Computed values

With ensemble Monte Carlo (on r2SCAN's valleys corrected by HSE06), we obtain for Zn2TeSe (P-4m2) a mean electron velocity over the first 50 nm of travel (E = 100 kV/cm) of 3.33 10⁷ cm/s and a drift velocity of electrons in an electric field of 100 kV/cm of 0.72 10⁷ cm/s.
Calculations on Lu1 Pt5 (Cmmm) with DFT (r2SCAN) yield a volumetric mass density of 19.59 g/cm3, a decomposition energy ΔEd (compound minus competing phases) of 17 meV per atom, a cohesive energy of 6.18 eV per atom and a D(EF) of 0.97 per eV per atom.
Calculations on As1 Fe1 Mn1 (P-62m) with DFT (r2SCAN) yield a volumetric mass density of 7.26 g/cm3, a decomposition energy ΔEd (compound minus competing phases) of 91 meV per atom, a cohesive energy of 3.79 eV per atom and a D(EF) of 0.40 per eV per atom.
With r2SCAN+rVV10, we obtain for O8 Sn1 Ti3 (010) (P2) a surface energy per unit area of 1.54 J/m2.
With DFT (PBEsol), we obtain for Fe1 Pt8 (I4/mmm) a mean spin polarization of the phonon-limited electrical conductivity of 30 %, a max. current spin polarization P_max over all directions (e–ph scattering only) of 31 %, an unsigned mean current spin polarisation with phonon scattering alone of 30 % and a smallest principal value of the phonon-limited resistivity tensor at 300 K of 8.73 μΩ-cm.
With DFT (r2SCAN), we obtain for Heusler Co2TiSn an E_form of -0.37 eV per atom. Experiment gives Co2TiSn (Fm-3m) a formation enthalpy of -154 kJ/mol (powder, 298 K, high-temperature direct synthesis calorimetry).
Calculations on Co4 Mn3 Si1 (I4/mmm) with r2SCAN, from the Fermi surface yield an average Drude plasma frequency of 2.83 eV.
With DFT (r2SCAN), we obtain for ordered Sc3Se0.5S1.5 (P21/m) a volumetric mass density of 3.76 g/cm3, a decomposition energy ΔEd (compound minus competing phases) of 65 meV per atom, a cohesive energy of 5.15 eV per atom and a D(EF) of 0.47 per eV per atom.
With DFT (r2SCAN), we obtain for C40 tantalum disilicide (P6422) a transport spin polarization (negative if minority spins dominate) of 0.00 %, an ωp,min over all directions of 3.34 eV, a maximum plasma frequency over all directions of 4.20 eV, a product of bulk resistivity and electron mean free path of 19.7 10⁻¹⁶ Ω m², a product of bulk resistivity and mean free path along the most favourable axis of 19.5 10⁻¹⁶ Ω m² and a resistivity–mean free path product along the least favorable axis of 20.3 10⁻¹⁶ Ω m².
With r2SCAN+rVV10, we obtain for Mo1 Ta7 (P4/mmm) a volumetric mass density of 16.13 g/cm3, a decomposition energy ΔEd (compound minus competing phases) of 14 meV per atom, a cohesive energy of 8.10 eV per atom and a D(EF) of 1.13 per eV per atom.
With DFT (r2SCAN), we obtain for Ga11 Se16 (211) (P-4m2) a surface energy per unit area of 0.18 J/m2.
With DFT (r2SCAN), we obtain for N1 O3 Zr8 (201) (C2/m) an E_vac − EF of 3.50 eV.
With r2SCAN+rVV10, we obtain for Ag2 Be1 Si1 Te4 (I-4) a volumetric mass density of 5.74 g/cm3, a decomposition energy ΔEd (compound minus competing phases) of 4 meV per atom and a cohesive energy of 3.31 eV per atom.
Calculations on Ag2 Cd1 Se4 Si1 (I-42m) with phonons at Γ and the response to a field (r2SCAN) yield a total (electronic + ionic) dielectric constant passed to AMSET of 10.3 and an effective polar-optical-phonon (POP) energy of 21 meV.
With DFT (r2SCAN), we obtain for As1 Pt1 Tm1 (P63/mmc) (remark: 4f moments left out) a net magnetic moment μ of 0.00 μB per atom.
Calculations on Hf1 Sb1 Sc1 (P4/nmm) with DFT (r2SCAN) yield a transport spin polarization (negative if minority spins dominate) of 0.00 %, an ωp,min over all directions of 2.09 eV, a maximum plasma frequency over all directions of 3.94 eV, a product of bulk resistivity and electron mean free path of 15.9 10⁻¹⁶ Ω m², a product of bulk resistivity and mean free path along the most favourable axis of 12.3 10⁻¹⁶ Ω m² and a resistivity–mean free path product along the least favorable axis of 38.2 10⁻¹⁶ Ω m².